Computed values

| formula | symmetry | system | functional | remark | result | experiment |
|---|---|---|---|---|---|---|
| InGa2Al3P6 | R3 | on the lattice of InGa2Al3As6 | r²SCAN | - | calculated minimum direct energy gap 1.568 eV | - |
| C7H3F2N | P21/m | - | DFT-LDA | - | calculated minimum direct energy gap 3.455 eV | - |
| HgAlGaSe2Te2 | C2 | - | evGW0@r2SCAN | - | calculated minimum direct energy gap 2.144 eV | - |
| WPbO4 | P213 | - | AM05 | - | calculated minimum direct energy gap 4.445 eV | WPbO4 (I41/a): band gap = 4.7 eV (thermoluminescence and photocurrent) |
| β-SnS | Cmcm | -2% biaxial strain in the (010) plane | HSE | - | calculated minimum direct energy gap 1.221 eV; harmonic mean of the directional hole effective masses 0.124 mₑ | unstrained SnS (orthorhombic, Pnma): smallest direct gap = 1.3 eV (bulk), hole mass = 0.95 m_e (density-of-states) |
| BiSbTe3 | R3m | - | TASK | - | calculated minimum direct energy gap 0.794 eV | - |
| La3TaS7 | Cmcm | - | M06-2X | - | calculated minimum direct energy gap 4.476 eV | - |
| Ba2TlNbO6 | R-3 | - | DFT-LDA | - | calculated minimum direct energy gap 2.456 eV | - |
| Al3GaBP5 | Cm | - | GGA-PBEsol | - | calculated minimum direct energy gap 0.927 eV | - |
| In2Ga3As5 | Imm2 | +3% biaxial strain in the (001) plane, other dimensions held | r²SCAN | doubtful: the gap is so narrow that the bands may be crossed or inverted | calculated minimum direct energy gap 0.042 eV | Ga0.6In0.4As (alloy, F-43m): band gap = 0.9 eV (polycrystal, direct, n-type, extrapolated to 0 K, optical absorption) |
| MgGa2SnN4 | Pmm2 | -3.6% uniaxial strain along [010], other dimensions held | HLE17 | - | calculated minimum direct energy gap 1.135 eV | - |
| PdTe2Br6 | P-1 | at 2 GPa | optB86b-vdW | - | calculated minimum direct energy gap 1.153 eV | - |